DFT results

Cl4 I2 Rb2 Sn1 (#139) by HSE06 -> calculated smallest direct gap 2.366 eV, median energy of the optical transitions 8.995 eV
Bi1 H3 (#40) by vdW-DF3-opt2 -> calculated smallest direct gap 3.058 eV
Hg1 S5 Se1 Zn5 (#156), -2.4% uniaxial deformation along [0001] by LDA -> calculated smallest direct gap 1.059 eV
Ag1 Al1 S2 (#33), +3% uniaxial deformation along [001] by HSE12s -> calculated smallest direct gap 3.338 eV, energy relative to the unstrained cell 5.271 meV/atom, uniaxial stress, positive in tension 2.681 GPa [experiment: unstrained Ag1 Al1 S2 (chalcopyrite, I-42d): band gap 3.13 eV]
C2H12B2N2 (P21/c), at 4 GPa by ωB97X -> calculated smallest direct gap 13.08 eV
CB4Cl6O (R3m), at 1 GPa by B1WC -> calculated smallest direct gap 5.358 eV
Cd2 In1 Li1 Se4 (#121), (001) plane strained biaxially by +3% by PBE0 -> calculated smallest direct gap 2.572 eV
B1 Br1 O3 Sn2 (#150), keeping the Pb2BO3Br lattice by DD-r2SCANH -> calculated smallest direct gap 4.339 eV
Ca2 O6 Sb1 Y1 (#225) by HSE06 -> calculated smallest direct gap 5.034 eV, median energy of the optical transitions 10.95 eV
Li2MgGeTe4 (I-4) by PBEsol -> calculated smallest direct gap 1.313 eV
La1 O9 Sc3 Y2 (#8) by PBE0 -> calculated smallest direct gap 5.770 eV
Li4CdN2 (C2/m), -2.4% biaxial strain in the (0001) plane by HSE06 -> calculated smallest direct gap 2.287 eV, hole mass (harmonic mean over directions) 1.096 m_e, median energy of the optical transitions 4.736 eV
As1 H4 O8 P1 Rb2 (#5) by HSE06 -> calculated smallest direct gap 6.390 eV
Cd4 S5 Zn1 (#160), (0001) plane strained biaxially by +0.8% by HSE06 -> calculated smallest direct gap 2.221 eV
Hg4 Mg3 Se2 Te5 (#160) by r²SCAN -> calculated smallest direct gap 0.180 eV
C1 Se2 (#64), at p = 1 GPa by HSE06+D3 -> calculated smallest direct gap 2.814 eV, enthalpy relative to the R-3c structure -10.49 meV/atom
PbTiSe3 (Amm2), on the lattice of PbHfSe3 by r²SCAN -> calculated smallest direct gap 0.752 eV
NiAs-type MgTe (#194), (0001) plane strained biaxially by +1.5% by LDA -> calculated smallest direct gap 1.587 eV [experiment: unstrained MgTe (F-43m): band gap 3.67 eV (2 K)]
HgBrI (Cmc21), at 4 GPa by HSE06+D3 -> calculated smallest direct gap 2.142 eV, median energy of the optical transitions 6.373 eV [experiment: HgBrI (alloy, Cmc21) at ambient pressure: band gap 2.7 eV (approximate absorption edge from UV-vis diffuse reflectance)]
Ag2CdZn3Ga2S8 (P1), at 6 GPa by HSE06 -> calculated smallest direct gap 2.932 eV
Ga4 In3 N7 (#160) by HSE06 -> calculated smallest direct gap 2.008 eV, hole mass (harmonic mean over directions) 0.611 m_e
In2S3 (R-3c), -1% uniaxial strain along [11-20] by r²SCAN -> calculated smallest direct gap 1.224 eV [experiment: unstrained In2S3 (β, I41/amd): smallest direct gap 2.0 eV (300 K, optical)]
Au3 Nb1 S2 Se2 (#35) by RS-DDH -> calculated smallest direct gap 1.912 eV
Hg2 Mg3 S1 Te4 (#160) by HSE06 -> calculated smallest direct gap 1.154 eV
Al4 Ge1 Se10 Zr1 (#38) by HSE06 -> calculated smallest direct gap 0.698 eV
GaAlN2 (P-3m1) by HSE06+D3 -> calculated smallest direct gap 3.635 eV
O2 S1 (#41), +1.6% strain along the [100] axis, no transverse cell relaxation by B1WC -> calculated smallest direct gap 5.018 eV, median energy of the optical transitions 11.23 eV
La2 Lu1 O6 Sc1 (#6), keeping the La2YLuO6 lattice by HSE06 -> calculated smallest direct gap 5.595 eV
Ca1 F1 O1 (#12), (001) plane strained biaxially by +3.6% by HSE06 -> calculated smallest direct gap 6.156 eV, mean in-plane stress, positive in tension 4.502 GPa
C4H5N3O2 (P1), +3% uniaxial strain along [100] by LDA -> calculated smallest direct gap 2.248 eV
Ge2 O6 Sn1 Zn1 (#146) by HSE06 -> calculated smallest direct gap 3.791 eV, median energy of the optical transitions 9.487 eV
Cd3 Se5 Te1 Zn3 (#156), (0001) plane strained biaxially by +1.6% by M05-2X -> calculated smallest direct gap 3.788 eV